First-principles data

1. Nb2WMoSe8 in P-6m2, Bi substituting for Nb, 1 in 6: r2SCAN+D3(BJ) average DOS within approximately ±0.4 eV of the Fermi level 0.320 states/eV per atom
2. trigonal AlSiO3 in P-31m, (10-10) surface, film thickness 16.4 Å: vdW-DF3-opt2 electron affinity χ 2.50 eV
3. Zr3Se4 in C2/m, (110) surface, 10.4 Å film: HSE06 (remark: doubtful: it includes the strain energy of another functional's geometry) surface formation energy 0.73 J/m^2
4. tetragonal Sc2ZrIn in I4/mmm, (100) surface, film thickness 13.1 Å: r2SCAN work function φ 3.48 eV
5. tetragonal YRh2B2C in I4/mmm, (100) surface, film thickness 9.4 Å: r2SCAN+SOC work function φ 4.22 eV
6. ZnInGeAs3 in Cm: MACE-MPA-0 (machine-learned potential) isotropic shear modulus μ (Hill approximation) 22.31 GPa, E_VRH 59.07 GPa, Poisson's ratio νH in the Hill approximation 0.324, polycrystalline longitudinal sound velocity 4.074 km/s, isotropic aggregate VS 2.079 km/s, ΘD (elastic) 235.3 K
7. Cu3Al in I4/mmm, Pd substituting for Cu (site 2 of 2), 4.17% Pd: r2SCAN average DOS within approximately ±0.4 eV of the Fermi level 0.277 states/eV per atom
8. tetragonal Ca2Sc2Sb2P in I4/mmm: PBEsol C33 122.6 GPa, C44 18.75 GPa, Poisson's ratio νH in the Hill approximation 0.261, polycrystalline longitudinal sound velocity 4.974 km/s, isotropic aggregate VS 2.830 km/s, ΘD (elastic) 314.4 K
9. orthorhombic NbPd2 in Immm: HSE06 average DOS within approximately ±0.4 eV of the Fermi level 0.507 states/eV per atom
10. orthorhombic CsCNSe in Pnma, (100) surface, film thickness 8.1 Å: HSE06 calculated energy band gap 4.64 eV
11. monoclinic Zr2Sn3S7Se3 in Cm, free-standing 2D crystal, 1 ML: HISS valence band maximum below the vacuum level 7.09 eV
12. tetragonal AuGaSe2 in P42/m, P replacing Se, 1 of 16 replaced: SevenNet-0 (machine-learned potential) substitutional energy 0.74 eV
13. tetragonal BaAg2GaSn in P4/nmm: r2SCAN average DOS within approximately ±0.4 eV of the Fermi level 0.459 states/eV per atom
14. orthorhombic Ti2TaCo3 in Imma: PET-OMat-S (machine-learned potential) compression modulus 180 GPa
15. Cu2Sb3 in R-3c, (10-11) surface, 11.2 Å film: SevenNet-0 (machine-learned potential) surface formation energy 0.31 J/m^2
16. HgTl in Pm-3m: vdW-DF V/N 31.2 A^3/atom [observed: volume 25.64 Å³/atom (diffraction)]
17. triclinic CuAg3Ge2S6 in P1: PET-OMAD-S (machine-learned potential) compression modulus 65 GPa
18. hexagonal Mg3Ir2PdIn3 in P-62m, (10-10) surface, film thickness 19.9 Å: r2SCAN surface formation energy 1.33 J/m^2
19. Sn2TeSeO10 in C2: MACE-MPA-0 (machine-learned potential) isotropic shear modulus μ (Hill approximation) 21.94 GPa, E_VRH 56.90 GPa, frequency of the highest optical mode at Γ in the computed cell 815.2 cm^-1, formation energy referenced to the C2/c phases of SnSeO5 and SnTeO5 5.349 meV/atom, Poisson's ratio νH in the Hill approximation 0.297, polycrystalline longitudinal sound velocity 4.108 km/s
20. orthorhombic Mg3IrCu in Cmcm, (110) surface, film thickness 8.6 Å: PBEsol surface formation energy 1.23 J/m^2
21. rhombohedral Pb2AsI in R3m, neutral I vacancy, simulation box of 28 atoms: HSE06 average DOS within approximately ±0.4 eV of the Fermi level 0.148 states/eV per atom
22. hexagonal V2GaC in P63/mmc, Mg replacing vanadium, 1 of 16 replaced: r2SCAN cell length a 2.923 angstrom, cell length c 12.89 angstrom, average distance from the dopant site to its 3 nearest neighbors 2.161 angstrom, change in cell volume per atom 1.327 %
23. SiCl2 in Pnma, P substituting for Si, 1 in 8: LDA calculated HOMO-LUMO gap 0.000 eV
24. monoclinic ZnSeF in C2: HSE06 V/N 22.8 A^3/atom
25. monoclinic Zr10IrSb5 in C2, Sc replacing Zr (site 4 of 6), 1 of 20 replaced: r2SCAN substitutional energy -0.14 eV
26. triclinic Nb2MoSe6 in P-1, neutral Nb-on-Mo antisite defect, pure-element reservoirs, 36-atom supercell: optB88-vdW (remark: doubtful: it includes the strain energy of another functional's geometry) defect formation energy -0.89 eV
27. GaBiV2O8 in P-1: vdW-DF3-opt1 calculated energy band gap 1.95 eV
28. CmAs in Fm-3m, (001) surface, 5.8 Å film: r2SCAN work function φ 3.45 eV
29. Heusler Co2MnGa in Fm-3m, (110) surface, 6.0 Å film: r2SCAN work function φ 4.72 eV
30. VHf2NbC4 in C2/m, (010) surface, 6.3 Å film: optB88-vdW average DOS within approximately ±0.2 eV of the Fermi level 0.356 states/eV per atom
31. tiemannite (HgSe), Ir replacing Hg, 1 of 16 replaced: LDA (remark: doubtful: the moment doesn't fit the electron count, so bands are partly filled on this k-mesh) total magnetic moment per cell 1.59 μ_B, largest local spin magnetic moment μ_spin 0.628 μ_B
32. tetragonal LaPtRhGe2 in P4/nmm, (100) surface, film thickness 4.3 Å: PBEsol+DMFT maximum PM-phase persistent d-shell moment 0.026 μ_B, maximum instantaneous local moment of a d shell 1.173 μ_B, quasiparticle mass enhancement 1/Z 1.022